Computed values

ScTiCu2 (P4/mmm), -2.4% biaxial strain in the (001) plane
functional: DFT (r2SCAN)
magnetization M: 0.16 μB per atom

ScBiFe2O6 (R3), spins ferromagnetic
functional: LAK
magnetization M: 0.69 μB per atom

tetragonal Hf10FeSb5 (I422, No. 97)
functional: DFT-PBE
magnetization M: 0.08 μB per atom

tetragonal Fe5Pt3Ni2 (P4/mmm, No. 123), 2.5 GPa
functional: DFT-PBE
magnetization M: 1.59 μB per atom

tetragonal CuCoNi (I4mm, No. 107)
functional: DFT (r2SCAN)
magnetization M: 0.80 μB per atom

tetragonal FeNi2Ge (P4/mmm, No. 123), +2% (001) biaxial strain, out-of-plane dimension fixed
functional: DFT-PBE
remark: not the ground state
magnetization M: 0.63 μB per atom

B2 CoTi (Pm-3m, No. 221)
functional: DFT (r2SCAN)
magnetization M: 0.45 μB per atom

orthorhombic Mn2CoPtNi4 (Pmm2, No. 25)
functional: DFT (LDA)
magnetization M: 1.05 μB per atom

infinite-layer SrFeO2 (P4/mmm, No. 123)
functional: DFT-PBEsol
magnetization M: 0.80 μB per atom

tetragonal LaEuP2O8 (I-4m2, No. 119)
functional: DFT-PBEsol
magnetization M: 0.50 μB per atom

orthorhombic MoWO5 (Pmma, No. 51)
functional: DFT-PBE
magnetization M: 0.17 μB per atom

Li2CaCoF7 (Ima2)
functional: PBE+U
magnetization M: 0.00 μB per atom

beta-manganese pyrovanadate (C2/m, No. 12), ε_[100] = +1.5%, uniaxial
functional: DFT-PBE
magnetization M: 0.91 μB per atom

CrNbCN (R3m), +4.5% shear strain between [11-20] and [1-100]
functional: DFT-PBE
magnetization M: 0.48 μB per atom

orthorhombic CrMnO4 (Cmmm, No. 65)
functional: DFT-PBEsol
magnetization M: 0.15 μB per atom
measured: Mn0.5Cr0.5O2 (alloy, orthorhombically distorted rutile, CaCl2 type, Pnnm): saturation moment per atom 0.107 μB

tetragonal RbCuScN2 (P-4m2, No. 115), ε_[100] = +2%, uniaxial
functional: DFT-PBE
magnetization M: 0.11 μB per atom

hexagonal RhCu (P-6m2, No. 187), under biaxial strain of +2% in the (0001) plane
functional: revPBE
remark: doubtful
magnetization M: 0.18 μB per atom

tetragonal Mn6SnGeC2 (P4/mmm, No. 123)
functional: DFT (LDA)
magnetization M: 0.60 μB per atom
measured: MnSn0.166667Ge0.166667C0.333333 (alloy, Pm-3m): saturation moment per atom 0.144 μB (1.8 K, isothermal magnetization M(H))

C15 ZrMn2, spin-polarized, FM
functional: DFT (LDA)
magnetization M: 0.44 μB per atom

cubic FeSe (iron(II) selenide) (Fm-3m, No. 225)
functional: RPBE
remark: not the ground state
magnetization M: 1.65 μB per atom

rhombohedral MnCoC2O6 (R-3, No. 148)
functional: DFT (LDA)
remark: not the ground state
magnetization M: 0.75 μB per atom

Ni3Au (Imm2), +0.5% biaxial strain in the (010) plane
functional: DFT (LDA)
magnetization M: 0.39 μB per atom
measured: unstrained Ni0.75Au0.25 (alloy, Fm-3m): saturation moment per atom 0.32 μB (quenched solid solution, from saturation magnetisation extrapolated to 0 K)

tetragonal IrMn (P4/mmm, No. 123)
functional: DFT-PBE
remark: doubtful
magnetization M: 0.54 μB per atom

B2 CoFe (Pm-3m, No. 221)
functional: DFT-PBE
magnetization M: 2.24 μB per atom
measured: saturation moment per atom 2.5 μB (ordered CsCl type, 298 K, atomically ordered, approximate value)